Q: What does r2SCAN give for AlBN₂ (P3m1) (+6.75% shear strain between [11-20] and [1-100])?
A: The strain energy is 14.22 meV/atom and the shear stress σ_s is 6.984 GPa.

Q: What does r2SCAN+rVV10 give for Ba₄PSb₃Zn₂ (Cm)?
A: The V/N is 34 Å^3/atom.

Q: What does r2SCAN+D3(BJ) give for Br₂ILa (Cmc2₁)?
A: The direction-averaged hole mass m_h (harmonic mean) is 0.799 m_0, the ω_max(Γ) of the simulation cell is 166.4 cm-1 and the formation energy referenced to the Cmcm phases of LaI₃ and LaBr₃ is 9.020 meV/atom.

Q: What does HSE06 give for As₂Ba₃Sb₂SrZn₂ (Pm)?
A: The formation energy is -1.0 eV atom⁻¹.

Task: estimate the PBEsol+DMFT result for Nb3Mo3Al2 (R32).
Answer: largest screened d-shell local moment in the paramagnetic phase 0.121 μB, maximum short-time (τ = 0) d-shell moment 1.769 μB and mass enhancement m*/m 1.119

Task: estimate the WC result for AgTe₂Y (R3m) (remark: doubtful: it includes the strain energy of another functional's geometry).
Answer: formation energy -0.6 eV atom⁻¹

Task: estimate the AM05 result for BiClSr₂ (R3̄m).
Answer: V/N 35 Å^3/atom

Q: What does LDA give for Y4Ga3Si (Cm)?
A: The V/N is 22 Å^3/atom.

Task: estimate the r2SCAN result for CrAu5 (Cmmm) (-0.75% biaxial strain in the (001) plane).
Answer: unit-cell edge length a 4.124 angstrom, b-axis length 12.21 angstrom, lattice parameter c 4.081 angstrom, crystal density 16.75 g/cm3, average nearest-neighbor distance 2.855 angstrom and smallest first-neighbour distance of chromium 2.859 angstrom

Q: What does HSE06+D3(BJ) give for Hf₂SSe₅Sn (P3m1)?
A: The V/N is 24 Å^3/atom.

Q: What does TPSSh give for Mg2Zn2STe2Se (Pm) (on the lattice of Cd2Zn2STe2Se)?
A: The theoretical minimum direct band gap is 1.673 eV.

Task: estimate the TM result for rutile tungsten(IV) oxide (P4₂/mnm) (-1% biaxial strain in the (100) plane).
Answer: DOS within ~0.2 eV of E_F 0.236 states/eV per atom, strain energy 2.656 meV/atom and average of the two in-plane principal stresses (tension taken as positive) -3.622 GPa

Q: What does PBEsol+DMFT give for MnO₆Pd₂Pt (Cmmm) (+1.5% biaxial strain in the (001) plane)?
A: The largest screened d-shell local moment in the paramagnetic phase is 4.764 μB and the maximum short-time (τ = 0) d-shell moment is 4.790 μB.

Task: estimate the HSE06 result for BaIn₃Li (I4̄m2).
Answer: V/N 29 Å^3/atom

Q: What does DD-RSH-CAM+SOC give for Pb₄S₄SeZn (R3m)?
A: The theoretical energy gap is 0.7 eV.

Q: What does WC give for heazlewoodite-type nickel subselenide?
A: The V/N is 15 Å^3/atom.
As measured, it has a volume of 15.21 Å³/atom (diffraction).